First-principles data

CdGa₂O₄ spinel by PBE0@PBE => computed largest energy gap near the Fermi level 3.764 eV, computed occupied-unoccupied gap 3.764 eV; vs expt.: band gap = 3.5 eV (powder, diffuse reflectance)
Al₂Cu in Immm, (001) face, 16.6 Å thin film by r2SCAN+D3(BJ) => DOS within ~0.2 eV of E_F 0.304 states/eV per atom
WMoO₆ in P4cc, N-on-O substitution (NO) (next to 1 W), substituted fraction x = 1/24 by DFT-PBEsol (remark: doubtful) => total magnetic moment per cell 1 μ_B
SnTe₂ in Pa3̄ by DFT-PBEsol (remark: doubtful) => DOS within ~0.4 eV of E_F 0.570 states/eV per atom